Calculations on orthorhombic Cs2Sb (Pnma, #62) (structure from r2SCAN with the rVV10 vdW correction) with LC-ωPBE yield a theoretical direct band gap of 5.08 eV.
Measurements on Mg2SiO4 (Pnma) find a bulk modulus of 129 GPa (olivine, adiabatic). Calculations on alpha-Mg2SiO4 with optB86b-vdW yield an incompressibility of 124 GPa.
Calculations on C14 ScMn2 (P63/mmc) with HSEsol yield a formation enthalpy of -0.02 eV per atom.
Calculations on otavite (CdCO3) (R-3c) with r²SCAN+D4 yield a modulus of elasticity in shear (isotropic) of 36.4 GPa, an effective isotropic Young modulus Y of 98.4 GPa, an isotropic Poisson's ratio of 0.350, an elastic stiffness constant C11 of 198 GPa, an elastic stiffness constant C12 of 104 GPa and an elastic stiffness constant C13 of 84.2 GPa.
Calculations on Heusler SnNbNi2 with r2SCAN yield a formation enthalpy of -0.20 eV per atom.
When GaHfNi2 (Fm-3m) is measured, a = 6.045 Å (diffraction). With optB88-vdW, we obtain for L21 GaHfNi2 a unit-cell parameter a of 6.071 Å.
Experimentally, CuSO4 (Pnma) has a volume of 11.27 Å³/atom (100 K, diffraction). With revPBE, we obtain for orthorhombic CuSO4 (Pnma, #62) (remark: it relaxed far from the starting structure) an atomic volume of 13.3 Å³/atom.
Calculations on monoclinic InKS2 (C2/c, #15) with HSE06+D3 yield a theoretical energy band gap of 3.33 eV.
In the lab, V2Ta (Fd-3m) shows a bulk modulus of 200 GPa (C15, at low temperatures). With r2SCAN, we obtain for C15 V2Ta an incompressibility of 206 GPa.
Calculations on orthorhombic ZnBi2B2O7 (Pba2, #32) with HSEsol (remark: of the electrons alone, at long wavelengths) yield a refraction index of 2.02 and a birefringence magnitude of 0.0632.
When PbCl2 (Pnma) is measured, the band gap is 4.86 eV (orthorhombic, 5 K, from n=1 and n=2 excitons, assumed hydrogenic, exciton series). With PBEsol, we obtain for cotunnite (PbCl2) (Pnma) a theoretical direct band gap of 3.83 eV.
In experiments on HgBaS2 (Pmc21), the volume is 27.86 Å³/atom (296 K, diffraction). Calculations on orthorhombic HgBaS2 (Pmc21, #26) with r2SCAN yield an atomic volume of 28.7 Å³/atom.
With B3LYP, we obtain for magnetite (Fe3O4) a theoretical energy band gap of 0.91 eV.
In the lab, BiVO8Se2 (P21/c) shows a volume of 13.71 Å³/atom (293 K, diffraction). Calculations on monoclinic BiVO8Se2 (P21/c, #14) with r²SCAN+D4 yield an atomic volume of 13.6 Å³/atom.
In experiments on BaSe (Fm-3m), a = 6.6 Å. With revTPSS, we obtain for rock-salt BaSe (Fm-3m) a unit-cell parameter a of 6.632 Å.
In experiments on PrNi (Cmcm), the formation enthalpy is -56.2 kJ/mol (298 K, high temperature calorimetry). Calculations on PrNi (Cmcm) with optB86b-vdW yield a formation enthalpy of -0.31 eV per atom.